When a nanosheet of 3R-molybdenum(IV) sulfide (1 layer) is calculated with DFT (LDA), the ionization energy is 6.17 eV. In experiments on MoS2 (2H monolayer, P63/mmc), the ionisation energy is 6.02 eV (monolayer, UPS).
We ran PBEsol+D3(BJ) on the (110) surface of chalcopyrite CuInSe2 (I-42d) (8.2 Å film) and found that its ionization energy is 5.05 eV. Measurements on CuInSe2 (I-42d) find an ionisation energy of 5.65 eV (single crystal, (011) face, photoelectron spectroscopy).